DFT results

Q: What does DFT-PBE give for trigonal SeTe3Zn4 [P3m1]?
A: The elastic constant C13 is 24.46 GPa, the elastic constant C33 is 92.50 GPa, the elastic constant C44 is 18.93 GPa, the Poisson's ratio (Hill average) is 0.288, the longitudinal speed of sound in a polycrystal is 3.771 km/s and the transverse speed of sound in a polycrystal is 2.056 km/s.

Q: What does DFT-PBEsol give for tetragonal Br5LiNa4 [I4/mmm]?
A: The elastic constant C13 is 9.63 GPa, the elastic constant C33 is 49.17 GPa and the elastic constant C44 is 9.67 GPa.

Task: estimate the DFT (r2SCAN) result for Cd2Zn2S3Se [P3m1].
Answer: elastic constant C13 43.08 GPa, elastic constant C33 123.2 GPa, elastic constant C44 18.90 GPa, Poisson's ratio (Hill average) 0.341, longitudinal speed of sound in a polycrystal 4.427 km/s and transverse speed of sound in a polycrystal 2.175 km/s

Q: What does DFT-PBE give for AlBPSb [R3m]?
A: The elastic constant C13 is 34.55 GPa, the elastic constant C33 is 198.0 GPa, the elastic constant C44 is 46.35 GPa, the Poisson's ratio (Hill average) is 0.222, the Vickers hardness (empirical estimate) is 8.775 GPa and the longitudinal speed of sound in a polycrystal is 6.387 km/s.

Task: estimate the DFT-PBE result for tetragonal ClITl2 [P4/mmm].
Answer: elastic constant C13 6.27 GPa, elastic constant C33 34.75 GPa, elastic constant C44 3.34 GPa and Poisson's ratio (Hill average) 0.319

Q: What does PBE+D3(BJ) give for Hf3S5Se [P3m1]?
A: The elastic constant C13 is 8.18 GPa, the elastic constant C33 is 43.43 GPa, the elastic constant C44 is 12.25 GPa and the Poisson's ratio (Hill average) is 0.209.

Experimentally, Sn (I41/amd) has a Poisson's ratio of 0.34 (polycrystal, rolled), a longitudinal speed of sound of 3.32 km/s (polycrystal, 295 K) and a transverse speed of sound of 1.67 km/s (298 K).
Task: estimate the DFT-PBEsol result for bct Sn [I4/mmm].
Answer: elastic constant C13 52.49 GPa, elastic constant C33 76.76 GPa, elastic constant C44 14.14 GPa, Poisson's ratio (Hill average) 0.391, longitudinal speed of sound in a polycrystal 3.126 km/s and transverse speed of sound in a polycrystal 1.320 km/s

Q: What does PBE+D3(BJ) give for hexagonal GaInS2 [P-6m2]?
A: The elastic constant C13 is 11.33 GPa, the elastic constant C33 is 39.05 GPa and the elastic constant C44 is 8.99 GPa.

Q: What does DFT-PBE give for Lu2InGaO6 [P-6m2]?
A: The elastic constant C13 is 118.3 GPa, the elastic constant C33 is 215.4 GPa and the elastic constant C44 is 79.59 GPa.

Task: estimate the DFT-PBEsol result for PtCdS2 [P4/mmm].
Answer: elastic constant C13 54.97 GPa, elastic constant C33 238.1 GPa, elastic constant C44 19.51 GPa, Poisson's ratio (Hill average) 0.353, longitudinal speed of sound in a polycrystal 4.429 km/s and transverse speed of sound in a polycrystal 2.108 km/s

Task: estimate the GFN1-xTB (tight binding) result for trigonal C6Si5Sn [P3m1].
Answer: elastic constant C13 82.60 GPa, elastic constant C33 424.6 GPa and elastic constant C44 96.80 GPa

Q: What does DFT-PBEsol give for hexagonal GeW [P-6m2]?
A: The elastic constant C13 is 205.3 GPa, the elastic constant C33 is 367.2 GPa, the elastic constant C44 is 203.0 GPa, the Poisson's ratio (Hill average) is 0.285, the longitudinal speed of sound in a polycrystal is 5.137 km/s and the transverse speed of sound in a polycrystal is 2.819 km/s.